{"compound": "AuHfNi4", "space_group": "#216", "method": "BLYP", "formation energy [eV/atom]": -0.42}
{"compound": "Ag2BeSe2SnTe2", "space_group": "#5", "method": "DFT (PBEsol)", "formation energy [eV/atom]": -0.23}
{"compound": "MnNi10Pd", "space_group": "#12", "method": "DFT (PBEsol)", "formation energy [eV/atom]": 0.00}
{"compound": "AlIn2Zr", "space_group": "#139", "method": "PET-OMat-S (machine-learned potential)", "formation energy [eV/atom]": -0.27}
{"compound": "Al2GaInN4", "space_group": "#38", "method": "DFT (PBEsol)", "formation energy [eV/atom]": -0.81}
{"compound": "CsH6RbSi", "space_group": "#216", "method": "DFT (r2SCAN)", "formation energy [eV/atom]": -0.27}
{"compound": "CoLa2Sn", "space_group": "#160", "method": "DFT (PBEsol)", "formation energy [eV/atom]": -0.33}
{"compound": "GaNaSTe", "space_group": "#9", "method": "r2SCAN+SOC", "formation energy [eV/atom]": -0.92}
{"compound": "HfGa7", "space_group": "Fm-3m", "method": "PET-OMat-S (machine-learned potential)", "formation energy [eV/atom]": -0.14}
{"compound": "BiCuLi2S4", "space_group": "#121", "method": "DFT-LDA", "remark": "doubtful: it includes the strain energy of another functional's geometry", "formation energy [eV/atom]": -0.63}
{"compound": "BaGa2Po4", "space_group": "#97", "method": "hybrid DFT (HSE06)", "formation energy [eV/atom]": -0.74}
{"compound": "Mn2S4Sn", "space_group": "#65", "method": "AM05", "remark": "doubtful: it includes the strain energy of another functional's geometry", "formation energy [eV/atom]": -0.38}
{"compound": "CdLiNaSnTe4", "space_group": "#82", "method": "SOGGA11", "formation energy [eV/atom]": -0.60}
{"compound": "wurtzite GeSi", "method": "rSCAN", "formation energy [eV/atom]": 0.04}
{"compound": "HgMg3O4", "space_group": "#12", "method": "DFT-LDA", "remark": "doubtful: it includes the strain energy of another functional's geometry", "formation energy [eV/atom]": -2.35}
{"compound": "BGaIn2P2Sb2", "space_group": "#25", "method": "r2SCAN-L", "formation energy [eV/atom]": 0.01}
{"compound": "HgSe2Zn", "space_group": "#122", "method": "MS-B86bl", "remark": "doubtful: it includes the strain energy of another functional's geometry", "formation energy [eV/atom]": -0.40}
{"compound": "Au4BP", "space_group": "#123", "method": "DFT (r2SCAN)", "formation energy [eV/atom]": 0.48}
{"compound": "CuInPt2", "space_group": "#139", "method": "PET-OMat-S (machine-learned potential)", "formation energy [eV/atom]": -0.37}
{"compound": "FrHgLiSeTe", "space_group": "#20", "method": "r2SCAN+SOC", "formation energy [eV/atom]": -0.97}
{"compound": "RuSnZr", "space_group": "#189", "method": "AM05", "remark": "doubtful: it includes the strain energy of another functional's geometry", "formation energy [eV/atom]": -0.55}
{"compound": "Ba2Ge3Mg4SiSr2", "space_group": "#107", "method": "DFT (PBEsol)", "formation energy [eV/atom]": -0.54}
{"compound": "Br2Cs3FHRb", "space_group": "#6", "method": "r2SCAN+D3(BJ)", "remark": "doubtful: it includes the strain energy of another functional's geometry", "formation energy [eV/atom]": -1.85}
{"compound": "Ta2GeC", "space_group": "P63/mmc", "method": "PET-OMat-S (machine-learned potential)", "formation energy [eV/atom]": -0.52}
{"compound": "Fe2MnPt5", "space_group": "#139", "method": "PET-OMat-S (machine-learned potential)", "remark": "not the ground state", "formation energy [eV/atom]": -0.25}
{"compound": "AlC4HfNb2", "space_group": "#47", "method": "PET-OMAD-S (machine-learned potential)", "formation energy [eV/atom]": -0.46}
{"compound": "In2NTi6", "space_group": "#164", "method": "r2SCAN+D3(BJ)-ATM", "formation energy [eV/atom]": -0.68}
{"compound": "HfTeH2", "space_group": "R-3m", "method": "optB88-vdW", "formation energy [eV/atom]": -0.55}
{"compound": "Mg3S4Zn", "space_group": "#215", "method": "DFT (PBEsol)", "formation energy [eV/atom]": -1.26}
{"compound": "Ir2Mo5Nb", "space_group": "#115", "method": "hybrid DFT (HSE06)", "remark": "doubtful: it includes the strain energy of another functional's geometry", "formation energy [eV/atom]": -0.14}
{"compound": "hexagonal BaF2", "expt.": "BaF2 (Fm-3m): formation enthalpy = -1207.1 kJ/mol (298 K)", "method": "RPA@r2SCAN", "formation energy [eV/atom]": -4.03}
{"compound": "Ag3AuSe2", "space_group": "R32", "expt.": "Ag3AuSe2 (I4132): formation enthalpy = -77.17 kJ/mol (powder, 298.15 K, EMF of solid-state galvanic cells)", "method": "PET-OMAD-S+D3(BJ) (machine-learned potential)", "formation energy [eV/atom]": 0.17}